SCAN run on orthorhombic dicalcium cuprate (Ca2CuO3) (space group Immm) (remark: in its own antiferromagnetic order) finished: magnetization M = 0.00 Bohr magnetons per atom
HSEsol run on beta-SrCN2 (space group R-3m) finished: mean atomic volume = 16.8 Å³/atom [experimental value: volume 17.12 Å³/atom (293 K, diffraction)]
optB86b-vdW run on monoclinic indium tribromide (InBr3) (space group C2/m) finished: heat of formation = -0.83 eV/atom [experimental value: formation enthalpy -97.2 kcal/mol (298 K)]
r2SCANh run on orthorhombic Bi6Cu3S10I (space group Pnma) finished: lattice parameter along the a axis = 17.592 angstrom, unit-cell edge length b = 3.998 angstrom, lattice constant c = 27.468 angstrom [experimental value: a = 17.476, b = 4.008, c = 27.391 Å (296 K, diffraction, on the paper's own axes)]
optB86b-vdW run on CsGdZnTe3 (space group Cmcm) finished: lattice parameter along the a axis = 4.407 angstrom, unit-cell edge length b = 16.639 angstrom, lattice constant c = 11.683 angstrom [experimental value: a = 4.416, b = 16.715, c = 11.699 Å (153 K, diffraction, on the paper's own axes)]
r2SCAN+D4 run on monoclinic ZrO2 (space group P21/c) finished: lattice parameter along the a axis = 5.140 angstrom, unit-cell edge length b = 5.223 angstrom, lattice constant c = 5.310 angstrom, angle β between lattice vectors a and c = 99.31 degrees [experimental value: a = 5.151, b = 5.212, c = 5.317 Å (high-resolution neutron powder diffraction, on the paper's own axes)]
r2SCAN+rVV10 run on cubic lutetium sesquioxide finished: single-crystal elastic constant C33 = 251 GPa, single-crystal elastic constant C44 = 83.7 GPa, single-crystal elastic constant C66 = 83.7 GPa
PBE+U run on GdFeO3 (space group Pnma) finished: bulk modulus B = 168 GPa [experimental value: bulk modulus 182 GPa (GdFeO3-type perovskite, isothermal, from high-pressure compression)]
HSE06+D3 run on cubic HfRh3 (space group Pm-3m) finished: Debye temperature (ΘD) = 454 K [experimental value: Debye temperature 400 K (calorimetric, annealed 3 h at 1700 C)]
BLYP run on rock-salt argentous fluoride finished: heat of formation = -1.07 eV/atom [experimental value: formation enthalpy -205 kJ/mol, or -1.06 eV per atom (at 298 K, from a thermochemical table)]
DFT (LDA) run on alpha-ThSi2-type LaSi2 (space group I41/amd) finished: heat of formation = -0.72 eV/atom [experimental value: formation enthalpy -0.642 eV/atom (298 K)]
HSEsol run on orthorhombic LiEuPSe4 (space group Ama2) finished: spin magnetic moment μS on the europium atom = 6.91 μB
r2SCAN+U run on terbium iron garnet (TbIG) finished: aggregate shear modulus = 77.4 GPa, tensile modulus (isotropic) = 201 GPa, polycrystalline Poisson's ratio ν = 0.300, single-crystal elastic constant C11 = 274 GPa, single-crystal elastic constant C12 = 115 GPa, single-crystal elastic constant C13 = 115 GPa
DFT (r2SCAN) run on baghdadite (Ca3ZrSi2O9) finished: mean atomic volume = 13.0 Å³/atom [experimental value: volume 13.05 Å³/atom (diffraction)]
DFT (PBEsol) run on CsSc(SeO3)2 (space group Pnma) finished: lattice parameter along the a axis = 17.687 angstrom, unit-cell edge length b = 5.614 angstrom, lattice constant c = 6.948 angstrom [experimental value: a = 17.48, b = 5.604, c = 6.992 Å (298 K, diffraction, on the paper's own axes)]
DFT (PBEsol) run on X2-yttrium oxyorthosilicate (remark: of the electrons alone, at long wavelengths) finished: index of refraction = 1.89, n_max − n_min = 0.0297 [experimental value: refractive index 1.785 (single crystal, at 633 nm, printed as n_xy)]
vdW-DF3-opt2 run on LiTi2O4 spinel (remark: the same as without the splitting, since it is a metal in vdW-DF3-opt2) finished: frequency of the highest optical mode at Γ with LO–TO splitting = 626 cm⁻¹
HSE06+D3 run on ferrous aluminate spinel (remark: D3 may have made this false; near a switch in D3) finished: bulk modulus B = 217 GPa [experimental value: bulk modulus 210.3 GPa (hercinite, adiabatic)]
r2SCAN+rVV10 run on Bi2Ge3O9 (space group P63/m) finished: aggregate shear modulus = 36.5 GPa, tensile modulus (isotropic) = 90.7 GPa, polycrystalline Poisson's ratio ν = 0.242, single-crystal elastic constant C11 = 121 GPa, single-crystal elastic constant C12 = 22.9 GPa, single-crystal elastic constant C13 = 38.2 GPa
PBE+D3 run on cubic calcium titanium trioxide finished: mean atomic volume = 11.5 Å³/atom [experimental value: CaTiO3 (Pnma): volume 11.18 Å³/atom (diffraction)]
DFT (r2SCAN) run on chromium aluminium carbide MAX phase finished: heat of formation = -0.13 eV/atom
HSE06+D3 run on c-boron monoarsenide finished: aggregate shear modulus = 146 GPa, tensile modulus (isotropic) = 332 GPa, polycrystalline Poisson's ratio ν = 0.140, single-crystal elastic constant C11 = 308 GPa, single-crystal elastic constant C12 = 76.9 GPa, single-crystal elastic constant C13 = 76.9 GPa [experimental value: shear modulus 128 GPa (cubic), Young's modulus 388 GPa (cubic, single crystal), Poisson's ratio 0.22 (cubic), C11 285 GPa (cubic, single crystal, 298 K), C12 79.5 GPa (zinc blende, single crystal, from C11 and literature bulk modulus)]
optB86b-vdW run on h-lutetium manganite (space group P6_3cm) finished: aggregate shear modulus = 74.2 GPa, tensile modulus (isotropic) = 194 GPa, polycrystalline Poisson's ratio ν = 0.308, single-crystal elastic constant C11 = 226 GPa, single-crystal elastic constant C12 = 118 GPa, single-crystal elastic constant C13 = 128 GPa
AM05 run on Mn3Al2Si3O12 (space group Ia-3d) finished: aggregate shear modulus = 82.3 GPa, tensile modulus (isotropic) = 212 GPa, polycrystalline Poisson's ratio ν = 0.285, single-crystal elastic constant C11 = 279 GPa, single-crystal elastic constant C12 = 107 GPa, single-crystal elastic constant C13 = 107 GPa [experimental value: shear modulus 96.3 GPa (spessartite, garnet, single crystal, 298 K, 95 mol% spessartite), Poisson's ratio 0.274 (garnet, 298 K, Hill average from single-crystal constants, resonance), C11 310 GPa (295 K, Brillouin scattering), C12 114 GPa (295 K, Brillouin scattering)]